Cs2Cu2ZrTe4 (C222) (-2.25% biaxial strain in the (001) plane) was studied in DFT-PBEsol, where its energy relative to the unstrained structure equals 6.313 meV atom⁻¹ and its average in-plane normal stress (+ tensile, − compressive) equals -1.327 GPa. Within PBEsol+SOC, orthorhombic MoP2 (molybdenum phosphide) (Cmc2_1) (remark: doubtful: it includes the strain energy of another functional's geometry) is found to have a relative energy vs. the C2/m polymorph of -16.89 meV atom⁻¹. monoclinic K2AlGaSe4 (potassium aluminum gallium selenide) (C2) (C2 ordered phase, 100% dissimilar pairs) was studied in PET-OMAD-S (machine-learned potential), where its volume per atom equals 29.1 Å^3/atom. orthorhombic TiSe3 (titanium selenide) (Cmcm) was studied in HSE06+D3(BJ) (remark: doubtful: it includes the strain energy of another functional's geometry), where its E_form equals -0.96 eV/atom. trigonal In4NAs3 (P3m1) (+3% strain applied along the [0001] axis) was studied in DFT-r2SCAN, where its theoretical band gap equals 0.00 eV. In experiments on MgTiO3 (geikielite, R-3), the formation enthalpy is -375.8 kcal/mol. Within DFT (LDA), tetragonal MgTiO3 (magnesium titanium oxide) (P4mm) (remark: doubtful: it includes the strain energy of another functional's geometry) is found to have an E_form of -3.04 eV/atom. Within DFT-HSE06, orthorhombic LiCuAg3Zn4 intermetallic (Imm2) (ε_biax = +1% in the (010) plane) is found to have an electronic density of states near the Fermi level (within about 0.2 eV) of 0.230 states/eV per atom, an energy relative to the unstrained structure of 1.437 meV atom⁻¹ and an average in-plane normal stress (+ tensile, − compressive) of 1.564 GPa. tetragonal MgLa2Li3Al4 intermetallic (P-4m2) was studied in DFT-HSE06, where its electronic density of states near the Fermi level (within about 0.2 eV) equals 0.585 states/eV per atom. Co10CuNi (Cm) was studied in DFT-PBEsol, where its E_form equals 0.03 eV/atom. tetragonal Ca2Rh intermetallic (I4/mcm) was studied in AM05 (remark: doubtful: it includes the strain energy of another functional's geometry), where its relative energy vs. the Fm-3m polymorph equals -133.6 meV atom⁻¹. trigonal Cu5MgS3Te3 (P3m1) was studied in DFT-r2SCAN, where its volume per atom equals 21.6 Å^3/atom. orthorhombic Ti2Ag3Al3 intermetallic (Pmmm) was studied in mBEEF, where its theoretical band gap equals 0.00 eV. Within DFT-HSE06, rhombohedral CsRb2Ag3As2 (cesium rubidium silver arsenide) (R-3m) (ε_biax = -3% in the (0001) plane) is found to have a theoretical minimum vertical band gap of 1.872 eV, an energy relative to the unstrained structure of 6.312 meV atom⁻¹ and an average in-plane normal stress (+ tensile, − compressive) of -1.104 GPa. Within PET-OMAD-S (machine-learned potential), Pb2Cd3SnTe6 (P3m1) is found to have a softest optical mode frequency at q = 0 (negative if unstable) of 24.55 cm^-1. Within rev-vdW-DF2, PbBi2Te2Se2 (P2/m) (+1.5% uniaxial strain along [100]) (remark: doubtful: the gap is so narrow that the bands may be inverted) is found to have a hole effective mass (harmonic mean over directions) of 0.138 m0. monoclinic Fe7Pb7F34 (iron lead fluoride) (C2/m) was studied in DFT-PBEsol (remark: not the ground state), where its magnetic moment per atom equals 0.71 Bohr magnetons per atom. rhombohedral Co3Ni3Sn2 intermetallic (R3m) was studied in BEEF-vdW, where its E_form equals 0.01 eV/atom. When unstrained SnO2 (rutile, P42/mnm) is measured, the electron mass is 0.24 m_e. alpha-PbO2-type SnO2 (Pbcn) (ε_biax = -4.5% in the (100) plane) was studied in DFT-r2SCAN, where its average electron effective mass equals 0.22 m0. Within DFT-PBEsol, rhombohedral LuHfN2 (lutetium hafnium nitride) (R-3m) is found to have an electronic density of states near the Fermi level (within about 0.2 eV) of 0.210 states/eV per atom and an avg. Fermi velocity vF of 9.243 10⁵ m/s. triclinic C8H7BrO2 (P-1) was studied in DSH, where its theoretical band gap equals 5.01 eV. When PtSbS (P213) is measured, a = 6.174 Å (ullmannite-type cubic, 300 K, powder X-ray diffraction). PtSbS (P213) was studied in DFT-r2SCAN, where its a equals 6.245 Å, its mass density equals 9.514 g cm⁻³ and its ⟨dNN⟩ equals 2.543 Å. Within DFT-r2SCAN, TaRu (P4/mmm) (at 4 GPa) is found to have an electronic density of states near the Fermi level (within about 0.2 eV) of 0.915 states/eV per atom and an avg. Fermi velocity vF of 5.172 10⁵ m/s. Within GW (G0W0@r2SCAN), orthorhombic K8NaLi3As4 (potassium sodium lithium arsenide) (Imm2) (lattice parameters set to K8NaLi3P4 values) is found to have a theoretical minimum vertical band gap of 1.217 eV. Sc2TaNbN4O2 (Pm) was studied in MACE-MPA-0 (machine-learned potential), where its E_form equals -1.85 eV/atom. Within DFT-HSE06, BaOsF6 (R-3m) is found to have a theoretical band gap of 2.18 eV. Within DFT-r2SCAN, tetragonal CoNiIn12 intermetallic (I4/mmm) ((110) biaxial strain, ε∥ = +1.5%, ε⊥ = 0) (remark: doubtful) is found to have an energy relative to the unstrained structure of 3.963 meV atom⁻¹. RuPtNi3Al5 (P4mm) was studied in DFT-PBEsol, where its electronic density of states near the Fermi level (within about 0.2 eV) equals 0.410 states/eV per atom. Within PET-MAD-S 1.6 (machine-learned potential), tetragonal Rh8Ge (rhodium germanide) (I4/mmm) is found to have a GH of 97.11 GPa, a polycrystalline Young's modulus (Hill) of 255.1 GPa, a second-order elastic constant C11 of 386.6 GPa, a second-order elastic constant C12 of 114.4 GPa, a second-order elastic constant C13 of 183.4 GPa and a second-order elastic constant C33 of 315.7 GPa. orthorhombic Sc2TaFe2 intermetallic (Cmmm) was studied in MACE-MPA-0 (machine-learned potential), where its softest optical mode frequency at q = 0 (negative if unstable) equals 48.79 cm^-1. monoclinic Mg4Zr4NiPd7 intermetallic (Cm) was studied in SevenNet-0 (machine-learned potential), where its GH equals 29.20 GPa, its polycrystalline Young's modulus (Hill) equals 80.92 GPa, its Poisson's ratio (Hill) equals 0.386, its speed of sound (longitudinal, polycrystalline) equals 4.647 km/s, its shear sound speed (polycrystalline) equals 2.006 km/s and its ΘD (elastic) equals 257.0 K. Within CHGNet 0.3.0 (machine-learned potential), C15 Ir2Sc (Fd-3m) (lattice parameters set to UIr2 values) is found to have a speed of sound (longitudinal, polycrystalline) of 4.146 km/s, a shear sound speed (polycrystalline) of 1.534 km/s and a ΘD (elastic) of 199.4 K. Within DFT-r2SCAN, orthorhombic W3MoO12 (tungsten molybdenum oxide) (Pmmm) (ε_biax = -1.6% in the (010) plane) is found to have an energy relative to the unstrained structure of 10.82 meV atom⁻¹ and an average in-plane normal stress (+ tensile, − compressive) of -7.802 GPa.